Calculated properties

According to r2SCAN, Sc2In2GaN5 (space group No. 166) has a V/N of 11.5 A^3/atom. According to PBEsol, Zr4V3CrGe4 (space group No. 12) has a V/N of 16.3 A^3/atom. According to HSE06, CuRh3 (space group I4/mmm) has a V/N of 13.1 A^3/atom. According to AM05, Ti3Zn2Ga (space group No. 123) ((001) plane strained biaxially by +1.5%) has a V/N of 15.1 A^3/atom. According to vdW-DF2, L12 ZrPt3 (space group Pm-3m) has a V/N of 18.1 A^3/atom. As measured, ZrPt3 (Pm-3m) has a volume of 15.88 Å³/atom (diffraction). According to r2SCAN, ScS (space group P63/mmc) has a V/N of 18.0 A^3/atom. When ScS (Fm-3m) is measured, the volume is 17.23 Å³/atom (diffraction). At the r2SCAN level, Gd2Si2O7 (space group No. 12) (at a pressure of 10 GPa) shows a V/N of 12.5 A^3/atom. As measured, Gd2Si2O7 (P-1) at ambient pressure has a volume of 12.29 Å³/atom (diffraction). According to PET-OMat-S (machine-learned potential), LaAu5Zn (space group I-4m2) has a V/N of 20.0 A^3/atom. According to optPBE-vdW, W2MoC3 (space group No. 8) has a V/N of 10.6 A^3/atom. According to PET-OMat-S (machine-learned potential), GaAlAsSb (space group No. 160) ((0001) plane strained biaxially by -3%) has a V/N of 25.8 A^3/atom. At the PET-OMat-S (machine-learned potential) level, TaSi2C3 (space group P3m1) shows a V/N of 11.7 A^3/atom. According to PBEsol, HfNb4 (space group No. 166) has a V/N of 18.2 A^3/atom.